DFT results

When PtTa2Te5Se (Cm) is calculated with HSE06, the density of electronic states g(E) within roughly 0.2 eV on either side of the Fermi level is 0.178 states/eV per atom.
When Zr2MnIr2RuAl2 (P-4m2) is calculated with r²SCAN (remark: doubtful), the E_f is -0.81 eV atom⁻¹.
When La5P4Sb (C2/m) is calculated with PBEsol, the E_f is -1.48 eV atom⁻¹.
We ran optB86b-vdW on InScZnO4 (R3m) ((0001) biaxial strain, ε = -1%) and found that its electron band mass is 0.27 m_0.
When VS2 (Pa-3) is calculated with HSE06+D3(BJ), the net magnetic moment μ is 1.00 Bohr magnetons per atom.
We ran MACE-MPA-0 (machine-learned potential) on In7Sn2 (P-31m) and found that its single-crystal elastic constant C44 is 3.00 GPa, its Poisson's ratio (Hill) is 0.444, its polycrystalline P-wave velocity is 2.312 km/s, its aggregate shear-wave velocity V_S is 0.736 km/s and its Debye temperature derived from elastic moduli is 82.77 K.
When lutetium niobate (I41/amd) is calculated with DD-PBE0, the calculated min. direct gap is 6.422 eV and the median optical transition energy is 10.87 eV.
When C20H10N2 (P-1) (at 6 GPa) is calculated with TASK, the hole effective mass (harmonic mean over directions) is 1.851 m_0.
We ran PBEsol on La2NiHfO6 (R-3) (remark: not the ground state) and found that its net magnetic moment μ is 0.20 Bohr magnetons per atom.
When ZnSnBi2 (P4/mmm) is calculated with HSE06, the calculated E_g is 0.00 eV.
When ScBr2I (C2/m) is calculated with vdW-DF (remark: doubtful), the electron band mass is 1.62 m_0.
When W2CoPd2Si4 (P3m1) is calculated with HSE06, the E_f is 0.18 eV atom⁻¹.
When TaRu (P4/mmm) ((100) biaxial strain, ε = +1%) is calculated with MACE-MPA-0 (machine-learned potential), the E(ε) − E(0) is 3.368 meV atom⁻¹ and the average of the two in-plane principal stresses (tension taken as positive) is 3.476 GPa.
When antiperovskite Sc3InN (Pm-3m) is calculated with vdW-DF-cx, the atomic volume is 17.5 Å^3/atom. Measurements on it find a volume of 17.60 Å³/atom (diffraction).
We ran optB88-vdW on Mg2Hf2SbAs (Cmcm) and found that its calculated E_g is 0.00 eV.
When Cs4NiO4 (C2/m) is calculated with r²SCAN, the E_f is -1.21 eV atom⁻¹.
We ran vdW-DF-cx on NbTi2SSe5 (P3m1) ((0001) biaxial strain, ε = +3%) and found that its calculated E_g is 0.00 eV.
When Pb3Te2Br2 (C2/m) ((001) biaxial strain, ε = +0.75%) is calculated with TASK, the calculated E_g is 2.14 eV.
We ran rVV10 on ZrVS2Se2 (P-6m2) and found that its bulk elastic modulus is 42 GPa.
We ran SevenNet-l3i5 (machine-learned potential) on BaSr3O3 (Ima2) and found that its E_f is -2.13 eV atom⁻¹.
When CrCo3 (Pmmm) is calculated with MEAM (force field), the atomic volume is 11.1 Å^3/atom.
We ran r²SCAN on WTi2VO8 (P2/m) and found that its E_f is -2.87 eV atom⁻¹.
We ran HSE06 on Al5PAs4 (R-3m) (+2.4% uniaxial strain along [0001]) and found that its calculated E_g is 0.00 eV.
We ran HSE12s on Cu3VSSe3 (R3m) and found that its calculated E_g is 1.89 eV.
We ran HSE06 on CaAg6Ge2 (P4/mmm) ((001) biaxial strain, ε = -1%) and found that its calculated E_g is 0.00 eV.
We ran PBEsol on B20 manganese monosilicide (P213) (+1% biaxial strain parallel to (110), zero out-of-plane strain) and found that its net magnetic moment μ is 0.47 Bohr magnetons per atom. As measured, unstrained MnSi (B20, P213) has a saturation moment per atom of 0.2 μB (spontaneous moment per Mn; helimagnetic in zero field).
We ran HSE06 on hafnium oxide (Pca21) and found that its atomic volume is 11.1 Å^3/atom. In the lab, HfO2 (P21/c) shows a volume of 11.53 Å³/atom (diffraction).
When Cd2Be3Te5 (I-4m2) is calculated with PBEsol, the calculated E_g is 1.66 eV.
When LaIrSn2 (Cmcm) is calculated with HSE06, the calculated E_g is 0.00 eV.
We ran r²SCAN-L on PbRu2S6 (P-31m) (remark: doubtful: it includes the strain energy of another functional's geometry) and found that its E_f is -0.36 eV atom⁻¹.
When HfZrPt2Pd4 (P4/mmm) ((110) biaxial strain, ε = +1.6%) is calculated with HSE06, the calculated E_g is 0.00 eV.
When Sb2AsTe (C2/m) is calculated with HSE06, the density of electronic states g(E) within roughly 0.4 eV on either side of the Fermi level is 0.496 states/eV per atom.